Compound & Space group & Case & Theory & Remark & Result & experiment \\
\hline
monoclinic Ti3Ni3PtP4 & Cm, No. 8 & - & DFT-PBEsol & - & V/N 15 Å3/atom & - \\
Ta7W & Cmmm & -2% uniaxial strain along [100] & EAM (force field) & - & strain energy 3.283 meV atom⁻¹; σ (uniaxial, tension positive) -2.903 GPa & - \\
tetragonal LiAgAlInS4 & I-4, No. 82 & [001], [100] shear strain component = +1.5% & DFT-PBEsol & - & strain energy 0.397 meV atom⁻¹; τ 0.394 GPa & - \\
monoclinic Sr2Ti2SnO8 & C2/m, No. 12 & lattice parameters set to Ca2Ti2SnO8 values & DFT-PBEsol & - & computed energy band gap 2.9 eV & - \\
orthorhombic In2O2ClBr & Pmm2, No. 25 & - & G0W0+BSE & - & electron–hole binding energy of the lowest direct excitonic state 0.453 eV; E_opt (first bright exciton) 4.186 eV; n at 589 nm including e–h interaction 1.923 & - \\
NaAlSe2 & P-3m1 & - & DFT-r2SCAN & - & V/N 21 Å3/atom & NaAlSe2 (C2/c): volume = 24.88 Å³/atom (diffraction) \\
Ta2Ir5RuGe4 & I4/mmm & +2.4% biaxial strain in the (001) plane & DFT-HSE06 & doubtful & strain energy 23.18 meV atom⁻¹ & - \\
monoclinic AuCl3 & P2_1/c, No. 14 & [001], [010] shear strain component = +3% & rev-vdW-DF2 & - & median optical transition energy E_med 3.807 eV; strain energy 0.856 meV atom⁻¹; τ 0.349 GPa & - \\
monoclinic HfPtS4 & C2/m, No. 12 & - & vdW-DF-cx & doubtful & hole effective mass (harmonic mean over directions) 0.883 m_e & - \\
orthorhombic Nb3Mo2Ru & Cmmm, No. 65 & -0.75% (001) biaxial strain & DFT-r2SCAN & - & DOS within ~0.4 eV of E_F 0.536 states/eV per atom; strain energy 3.026 meV atom⁻¹; mean in-plane stress σ_∥ (positive = tensile) -3.639 GPa & - \\
tetragonal Cd6LaSc & P4/mmm, No. 123 & - & WC & - & V/N 22 Å3/atom & - \\
TaZnAl2 & P4/mmm & - & SevenNet-l3i5 (machine-learned potential) & without LO-TO splitting & top zone-centre optical mode 323 1/cm & - \\
orthorhombic ScGa2YN4 & Pmm2, No. 25 & - & DFT-PBEsol & - & V/N 14 Å3/atom & - \\
hexagonal NaCaLuH6 & P-6, No. 174 & +1.6% (11-20) biaxial strain & optB86b-vdW & - & V/N 11 Å3/atom & - \\
cubic Cs2KNiF6 & Fm-3m, No. 225 & - & PET-OMat-S (machine-learned potential) & - & Voigt–Reuss–Hill shear modulus 13.87 GPa; VRH Young's modulus 36.39 GPa; C11 57.74 GPa; C12 19.43 GPa; C44 11.16 GPa; Hill-averaged Poisson ratio 0.312 & - \\
HfSn3S4Se2Te2 & Cm & -2.4% biaxial strain in the (001) plane & r2SCAN+D3(BJ) & - & maximum first-shell bond length around tin 2.894 Å; strain perpendicular to the (001) plane 1.312 % & - \\